We ran DFT-PBE on ordered Ta0.5Nb0.5Te4 in P422, tetragonal (remark: doubtful: the cell and its end members may not have kept one structure) and found that its formation energy referenced to the P4/mcc phases of NbTe4 and TaTe4 is -0.838 meV per atom. When a 2D sheet of monoclinic InSe in C2/m, monoclinic (2 monolayers) is calculated with PBE+D3(BJ), the calculated bandgap energy is 1.46 eV. Experimentally, InSe (R3m) has a band gap of 1.62 eV (nanostructure, 4 layers, 300 K, Photoluminescence). When the (100) surface of In2GaAs3 in Imm2 (4.2 Å film) is calculated with DFT-PBEsol, the ionisation energy is 5.14 eV. We ran HSE03 on PdSb2(001) surface in C2/c, monoclinic (slab thickness = 12.0 Å) and found that its calculated bandgap energy is 0.00 eV. In the lab, bulk PdSb2 (Pa-3) shows a band gap of 0 eV (a metal, no gap). We ran DFT-PBE on Cd2S3Zn in Cmc21, orthorhombic and found that its formation energy is -0.69 eV per atom. We ran HSE03 on H2O6V2Zr in P-3m1, trigonal and found that its calculated Eg (direct) is 4.104 eV. When a neutral arsenic antisite on the phosphorus site in Al3As2P in Imm2, orthorhombic (30 atoms/cell) is calculated with PBE+D3(BJ), the calculated maximum gap around the Fermi energy is 1.454 eV and the calculated HOMO-LUMO gap is 1.454 eV. When a sulfur dopant on a nitrogen site in C2NNbW2 in P3m1, trigonal (1-in-4 replacement) is calculated with DFT (LDA), the a is 2.934 angstrom, the c-axis length is 8.603 angstrom, the mean distance between the dopant and its 6 nearest neighbours is 2.314 angstrom and the relative variation of the volume per atom is 3.449 %. When a sheet of WMoSe4 in Cm (2 layers) is calculated with rev-vdW-DF2 (remark: doubtful), the electron affinity (EA) is 4.11 eV. When a neutral missing silicon atom (site 6 of 6) in ordered Ge0.4Si0.6 in R3m, rhombohedral (Ge-rich environment, 40 atoms per supercell) is calculated with DFT (LDA) (remark: doubtful: it includes the strain energy of another functional's geometry), the defect formation enthalpy ΔHf is 2.64 eV. When a neutral missing oxygen atom in AgLaOS in P4/nmm, tetragonal (supercell size: 32 atoms, reference: pure elements) is calculated with PW91 (remark: doubtful: it includes the strain energy of another functional's geometry), the defect formation enthalpy ΔHf is 5.87 eV. When B1 HfN(001) surface (slab thickness = 11.3 Å) is calculated with PBE+rVV10L, the vacuum work function is 2.39 eV. Experimentally, HfN (Fm-3m) has a work function of 3.7 eV.